Computed values

Crystal, Symmetry, System, observed, Functional, Remark, Static relative permittivity
NaAgO, I4/mmm, I-4m2 symmetry prior to optimization, -, GGA-PBEsol, -, 6.7
Li4NCl, R-3m, -, -, GGA-PBEsol, -, 9.5
layered LiCoO2, R-3m, [0001] axis strained uniaxially by +3%, -, GGA-PBEsol, doubtful, 17.4
antiperovskite Na3OCl, -, -2% (001) biaxial strain, -, DFT-LDA, -, 13.4
LuYAl2O6, Imm2, at the lattice parameters of LaYAl2O6, -, r²SCAN, -, 47.1
ScGa2Y3N6, Cm, at the lattice parameters of ScGa2In3N6, -, GGA-PBEsol, -, 12.9
ordered Ga0.5Al0.5N, P3m1, at the lattice parameters of InAlN2, -, GGA-PBE, -, 12.9
InGa2AlO6, R3, -, -, DFT-LDA, -, 13.1
2H-WSe2, P63/mmc, +0.5% (0001) biaxial strain, unstrained WSe2 (P63/mmc): static permittivity = 9 (along c), PBE+D3(BJ), -, 13.3
K2MoO4, Fd-3m, -, "K2MoO4 (C2/m): static permittivity = 6.37 (at room temperature, by microwave dielectric resonance, on a polycrystal)", GGA-PBEsol, -, 6.4
LaScO3, P3m1, -, LaScO3 (Pnma): static permittivity = 30 (298 K), GGA-PBEsol, -, 23.7
RbMg2AsS, I-4m2, -, -, PBE+D3(BJ)+U, doubtful, 9.3
Cd2Zn2S3Se, P3m1, -, -, GGA-PBE, doubtful, 10.3
rutile (TiO2), -, +0.5% (001) biaxial strain, "unstrained TiO2 (rutile, P42/mnm): static permittivity = 114 (powder state)", r²SCAN, -, 796.7
ordered Hf0.5Zr0.5S2, P2/m, "+2% (100) biaxial strain, out-of-plane dimension fixed", -, PBE+D3(BJ), doubtful, 34.9
Al4PAs2Sb, Pmm2, -, -, GGA-PBEsol, doubtful, 12.1